Within PET-OMAD-S (machine-learned potential), Al1 Rh1 Zr1 (space group P-62m, No. 189) is found to have a bulk modulus of 147 GPa.
Ca3SiO (space group Pnma) (at 3 GPa) was studied in hybrid DFT (HSE06), where its a-axis lattice constant equals 6.560 Å, its lattice parameter b equals 9.284 Å, its c lattice constant equals 6.579 Å, its density equals 2.724 g cm⁻³, its mean nearest-neighbour (NN) spacing equals 2.479 Å and its shortest center-to-vertex distance in the Si coordination polyhedron equals 3.081 Å. In the lab, Ca3SiO (Pnma) shows a = 6.666, b = 9.426, c = 6.676 Å (diffraction, on the paper's own axes).
In1 Pd6 (space group R-3, No. 148) was studied in DFT (r2SCAN), where its volume per atom equals 15.7 Å³ per atom.
Within DFT (r2SCAN), Hf1 N5 Ti4 (space group Immm, No. 71) (-0.5% uniaxial strain along [010]) is found to have a volume per atom of 10.0 Å³ per atom.